Computed values

Q: What does HSE06 give for Mg2HfIn (P4/mmm) (remark: without LO-TO splitting)?
A: The highest Γ-point phonon frequency is 273 cm^-1.

Q: What does r2SCAN give for Cs2RbTlCl4 (I4/mmm) (+1% uniaxial strain along [001]) (remark: without LO-TO splitting)?
A: The highest Γ-point phonon frequency is 136 cm^-1.

Task: estimate the PET-OMat-S (machine-learned potential) result for CdZnHg2STe3 (Amm2) (-1.6% biaxial strain in the (001) plane) (remark: without LO-TO splitting).
Answer: highest Γ-point phonon frequency 217 cm^-1

Task: estimate the PBEsol result for Na2PbCdCl6 (R3) (+1% uniaxial strain along [1-100]) (remark: without LO-TO splitting).
Answer: highest Γ-point phonon frequency 245 cm^-1

Q: What does HSE06 give for B2Al2N3As (Cmm2) (remark: without LO-TO splitting)?
A: The highest Γ-point phonon frequency is 932 cm^-1.

Q: What does HSE06 give for HfW (Fd-3m) (remark: without LO-TO splitting)?
A: The highest Γ-point phonon frequency is 165 cm^-1.

Q: What does PBEsol give for Zr2AuAg (P4mm) (remark: without LO-TO splitting)?
A: The highest Γ-point phonon frequency is 215 cm^-1.

Task: estimate the HSE06 result for BaIrGe (P4/nmm) (+1.5% biaxial strain in the (001) plane) (remark: doubtful: it relaxed to a cell whose proportions differ from the given one's by over 8%; without LO-TO splitting).
Answer: highest Γ-point phonon frequency 234 cm^-1

Experimentally, ZnV2O6 (C2/m) has a highest zone-centre phonon of 914 cm⁻¹ (powder, Raman).
Task: estimate the r²SCAN+D3(BJ) result for zinc metavanadate (ZnV2O6) (Amm2) (remark: without LO-TO splitting).
Answer: highest Γ-point phonon frequency 1080 cm^-1

Q: What does PET-OMAD-S (machine-learned potential) give for YBS3 (C2/m) (remark: without LO-TO splitting)?
A: The highest Γ-point phonon frequency is 689 cm^-1.

Q: What does PBEsol give for Sc2BiSe (R-3m) (on the lattice of In2BiSe) (remark: without LO-TO splitting)?
A: The highest Γ-point phonon frequency is 156 cm^-1.

Task: estimate the N12 result for FePdPt2 (P4/mmm) (+0.75% uniaxial strain along [110]) (remark: without LO-TO splitting).
Answer: highest Γ-point phonon frequency 212 cm^-1

Q: What does PET-OMAD-S (machine-learned potential) give for TiPd7 (I4/mmm) (remark: without LO-TO splitting)?
A: The highest Γ-point phonon frequency is 235 cm^-1.

Task: estimate the r2SCAN result for Ga2BiAsO8 (Cmmm) (remark: doubtful: two programs disagree under PBEsol; without LO-TO splitting).
Answer: highest Γ-point phonon frequency 776 cm^-1

Q: What does PBEsol+U give for SrWF6 (P312) (remark: without LO-TO splitting)?
A: The highest Γ-point phonon frequency is 621 cm^-1.

Q: What does r2SCAN give for CdZnIn4O8 (R3m) (+0.8% biaxial strain in the (0001) plane) (remark: without LO-TO splitting)?
A: The highest Γ-point phonon frequency is 625 cm^-1.

Q: What does r2SCAN give for Ir2CoNi (C2/m) (-0.75% uniaxial strain along [100]) (remark: without LO-TO splitting)?
A: The highest Γ-point phonon frequency is 269 cm^-1.

Experimentally, unstrained MoS2 (P63/mmc) has a highest zone-centre phonon of 470 cm⁻¹ (300 K, infrared reflectivity).
Task: estimate the r²SCAN+D3(BJ) result for 3R-molybdenum disulfide (+3% uniaxial strain along [0001]) (remark: without LO-TO splitting).
Answer: highest Γ-point phonon frequency 471 cm^-1

Task: estimate the PBEsol result for Al5P4Sb (I-4) (remark: without LO-TO splitting).
Answer: highest Γ-point phonon frequency 425 cm^-1

Q: What does PET-OMAD-S (machine-learned potential) give for Sr2Cd4AlInSi2 (C2) (remark: without LO-TO splitting)?
A: The highest Γ-point phonon frequency is 318 cm^-1.

Q: What does HSE06 give for NaCaLuH6 (P-6) (remark: without LO-TO splitting)?
A: The highest Γ-point phonon frequency is 1241 cm^-1.

Q: What does r2SCAN give for CuAl (Pm-3m) (+0.8% biaxial strain in the (001) plane) (remark: doubtful: the k-mesh, or the interpolation on it, may be too coarse; without LO-TO splitting)?
A: The highest Γ-point phonon frequency is 269 cm^-1.

Task: estimate the MACE-MPA-0 (machine-learned potential) result for Ca9Te2Se (C2/m) (remark: without LO-TO splitting).
Answer: highest Γ-point phonon frequency 164 cm^-1

Task: estimate the HSE06 result for A15 V3Au (Pm-3n) (+1.6% biaxial strain in the (110) plane) (remark: without LO-TO splitting).
Answer: highest Γ-point phonon frequency 271 cm^-1

Q: What does r2SCAN give for In2AuBi3 (Cm) (remark: without LO-TO splitting)?
A: The highest Γ-point phonon frequency is 126 cm^-1.

Q: What does r2SCAN give for La2FeSn (R3m) (remark: not the ground state; without LO-TO splitting)?
A: The highest Γ-point phonon frequency is 195 cm^-1.

Q: What does LDA give for ScRh3 (P63/mmc) (remark: without LO-TO splitting)?
A: The highest Γ-point phonon frequency is 260 cm^-1.

Q: What does PBEsol give for Mg3CdO4 (P-6m2) (remark: without LO-TO splitting)?
A: The highest Γ-point phonon frequency is 576 cm^-1.

Q: What does r2SCAN give for Li4Co (I4/m) (remark: without LO-TO splitting)?
A: The highest Γ-point phonon frequency is 380 cm^-1.

Task: estimate the PBEsol result for Hf2SnN (P63/mmc) (on the lattice of Hf2GeN) (remark: without LO-TO splitting).
Answer: highest Γ-point phonon frequency 599 cm^-1

Q: What does HSE06 give for Nb3Au (Pm-3n) (+1% biaxial strain in the (110) plane) (remark: without LO-TO splitting)?
A: The highest Γ-point phonon frequency is 205 cm^-1.

Q: What does PBEsol give for MgZn5O6 (P-3m1) (+0.5% uniaxial strain along [0001]) (remark: without LO-TO splitting)?
A: The highest Γ-point phonon frequency is 591 cm^-1.